tetragonal Lu2GeTe in I41/amd, (001)-oriented surface by r2SCAN+rVV10 => WF 4.06 eV
hexagonal BaCu in P63/mmc, (0001)-oriented surface by r2SCAN+rVV10 => WF 2.58 eV; vs experiment: BaCu (P63/mmc): work function = 2.5 eV
orthorhombic Hf4AlN2 in Cmcm, (023)-oriented surface by GGA-PBEsol => WF 3.59 eV
eta2-CuAl in C2/m, (10-1) surface by GGA-PBEsol => WF 4.42 eV